First-principles data

Measurements on MgTe (P63mc) find a band gap of 3.49 eV (β, wurtzite, direct) and a density of 3.85 g/cm³ (wurtzite). Within HSEsol, wurtzite MgTe (space group P63mc) is found to have a calculated least direct gap of 3.28 eV, a calculated band gap with spin-orbit coupling of 3.00 eV, a density of 3.81 g/cm³ and an energy above competing phases of -475 meV/atom. Within r2SCAN, MgMoSc (space group P4/nmm, no. 129) is found to have a density of 4.50 g/cm³, an energy above competing phases of -3 meV/atom, a cohesive energy of 3.82 eV/atom and a states at Fermi level of 0.65 per eV per atom. Se2SrZn (space group Pmn21, no. 31) was studied in r2SCAN+rVV10, where its energy of formation equals -1.5 eV per atom. Within r2SCAN+rVV10, PSr (space group P-62m, no. 189) is found to have an energy of formation of -1.3 eV per atom. Within r2SCAN, the (013) surface plane of InPd2 (space group Pnma, no. 62) is found to have a surface energy of 1.2 J/m². Measurements on ZnSc2S4 (Fd-3m) find a band gap of 2.07 eV (powder, diffuse reflectance). ZnSc2S4 (space group Fd-3m) was studied in HSE06, where its calculated least direct gap equals 1.54 eV. Al5Bi3O12 (space group Ia-3d, no. 230) was studied in Boltzmann equation in r2SCAN, where its share of the lattice thermal conductivity that is tunnelling between modes at 300 K by the Boltzmann equation in r2SCAN equals 50.23 %, its ratio of the best direction's lattice thermal conductivity to the worst's at 300 K by the Boltzmann equation in r2SCAN equals 1.00, its lattice thermal conductivity in its worst direction at 300 K by the Boltzmann equation in r2SCAN equals 2.19 W/(m K), its mean width of the phonons, as a share of their frequency, in r2SCAN at 300 K equals 3.6 % and its mean lattice thermal conductivity in r2SCAN at 300 K equals 2.19 W/(m K). AsInO4 (space group P21/c, no. 14) was studied in DD-r2SCANH with spin-orbit coupling, where its excess of the least direct gap over the band gap by DD-r2SCANH equals 0.00 eV. BaCu3O4 (space group Cmmm, no. 65) was studied in r2SCAN, where its calculated band gap equals 0.6 eV. Cu5Ge (space group R32) was studied in r2SCAN, where its density equals 9.02 g/cm³, its energy above competing phases equals 5 meV/atom, its cohesive energy equals 3.88 eV/atom and its states at Fermi level equals 0.29 per eV per atom. The (10-2) surface plane of InS3Sc6 (space group P21/m, no. 11) was studied in r2SCAN, where its work function equals 3.6 eV. Within r2SCAN, N6ScZr5 (space group C2/m, no. 12) is found to have a resistivity at 300 K of a square wire 8 nm wide in r2SCAN, with any correction for spin-orbit coupling of 31.0 μΩ cm, a Drude lifetime of the electrons at 300 K in r2SCAN, with any correction for spin-orbit coupling of 6.2 fs, a phonon-limited resistivity at 77 K by Ziman's formula in r2SCAN, with any correction for spin-orbit coupling of 1.48 μΩ cm, a plasma energy in r2SCAN, with any correction for spin-orbit coupling of 6.59 eV, a rise of the phonon-limited resistivity with temperature at 300 K of 0.439 % per K and a ratio of the highest to the lowest resistivity by direction in r2SCAN, with any correction for spin-orbit coupling of 1.31.